1. MnCoPd3Ni3 (space group Pmm2): SevenNet-l3i5 (machine-learned potential) average volume per atom 12.9 A^3/atom
2. Ba2YTaF12 (space group C222), +1% uniaxial strain along [010]: AM05 (remark: doubtful) hole conductivity effective mass (directional harmonic mean) 5.665 m_e
3. 3C-GaP: PET-OMat-S+D3(BJ) (machine-learned potential) average volume per atom 20.2 A^3/atom [experiment: volume 20.24 Å³/atom (diffraction)]
4. AlGaInP3 (space group Imm2): MACE-MPA-0 (machine-learned potential) Debye characteristic temperature from elastic data 383.5 K
5. Fe3NiP4 (space group Cm): PBE magnetic moment 0.18 μB/atom
6. In2PAs (space group P3m1): PET-OMat-S (machine-learned potential) average volume per atom 28.0 A^3/atom
7. NbMnAs2 (space group P-3m1): PBEsol magnetic moment 0.53 μB/atom
8. ZnMgSe2 (space group R3m): PBEsol (remark: without LO-TO splitting) ω_max(Γ) 293 cm-1
9. Co2ZnS4 (space group Fd-3m), +3% uniaxial strain parallel to [001]: PET-MAD-S 1.6+D3(BJ) (machine-learned potential) average volume per atom 15.6 A^3/atom
10. BaPb2Sn3O9 (space group P4/mmm), +3% biaxial strain in the (001) plane: PBE electron effective mass 0.18 m_e
11. NbHfGe4 (space group F222): PBE+rVV10L density of states N(E) averaged over approximately EF ± 0.2 eV 0.319 states/eV per atom
12. GeInSbTe4 (space group R3m): rev-vdW-DF2 heat of formation -0.10 eV atom⁻¹
13. Cd2Rh (space group P4/mmm): MACE-MPA-0 (machine-learned potential) lowest optical phonon frequency at Γ (imaginary shown as negative) 82.31 cm-1
14. AlN (space group P63/mmc), started as NiAs type: PBE energy relative to wurtzite 330.8 meV per atom
15. tetragonal HfO2: GW (G₀W₀@PBE) theoretical minimum direct band gap 6.278 eV [experiment: HfO2 (monoclinic, P21/c): smallest direct gap 5.61 eV (powder, 300 K, diffuse reflectance)]
16. Zr2BiNaO6 (space group R3), (10-10) biaxial strain, ε = +1%: PBEsol average volume per atom 13.7 A^3/atom
17. HfZr3O8 (space group Pmm2), +2.4% uniaxial strain along [001]: PBEsol lattice parameter along the a axis 3.570 Å, b-axis length 7.137 Å, cell parameter along the c axis 5.288 Å, density 7.150 g/cc, average nearest-neighbour interatomic distance 2.061 Å, shortest O–neighbor distance in the first coordination shell 2.052 Å
18. WMoRu3Co3 (space group Pm): r²SCAN theoretical VBM–CBM gap 0.00 eV
19. SrKBr3 (space group P4/mbm): PET-OMAD-S (machine-learned potential) (remark: without LO-TO splitting) ω_max(Γ) 178 cm-1
20. Cd6S5Se (space group P-4m2): PBE theoretical VBM–CBM gap 0.99 eV
21. ReMo3S5Se3 (space group Pm), (001) biaxial strain, ε = +0.75%: PBE+D3(BJ) average volume per atom 18.1 A^3/atom
22. AlTa (space group P4/mmm): PBEsol heat of formation -0.22 eV atom⁻¹ [experiment: AlTa (phase not stated): formation enthalpy -19.2 kcal/mol, or -0.416 eV/atom (298 K)]
23. ZrHgN2 (space group R-3m): PBE average volume per atom 13.8 A^3/atom
24. FeCoPtNi (space group Pmmm), at 4.5 GPa: PBE average volume per atom 12.2 A^3/atom
25. W2SiN (space group P4/mmm): PBE density 12.90 g/cc, average nearest-neighbour interatomic distance 2.361 Å, lattice parameter along the a axis 3.339 Å, cell parameter along the c axis 4.730 Å, ⟨dNN⟩ (W site, 6-fold coordination) 2.362 Å
26. BiSbSe3 (space group C2): PBEsol hole conductivity effective mass (directional harmonic mean) 0.481 m_e
27. MoWO6 (space group Pm), (001) biaxial strain, ε = +1.5%: revPBE (remark: doubtful) electron effective mass 1.05 m_e
28. InTe (space group P6_3/mmc), (0001) biaxial strain, ε = -3.6%: PBEsol+D3(BJ) average volume per atom 31.4 A^3/atom [experiment: unstrained InTe (Fm-3m): volume 29.22 Å³/atom (diffraction)]
29. ice VIII (H2O), (001) biaxial strain, ε = +1%: PBE+D3(BJ) lowest optical phonon frequency at Γ (imaginary shown as negative) 182.1 cm-1, orientationally averaged electronic relative permittivity εr,∞ 2.426 [experiment: unstrained H2O (ice, P63/mmc): electronic permittivity 1.72 (optical value)]
30. Ti5ZrN6 (space group C2/m): r²SCAN shortest N–neighbor distance in the first coordination shell 2.079 Å, longest N bond length in the first coordination shell 2.209 Å
31. GaS, sheet, on the lattice of GaSe: PBE+D3 theoretical minimum direct band gap 1.531 eV
32. Ge3N4 (space group I-43d), (111) biaxial strain, ε = -0.75%: PBEsol (remark: doubtful) hole conductivity effective mass (directional harmonic mean) 1.471 m_e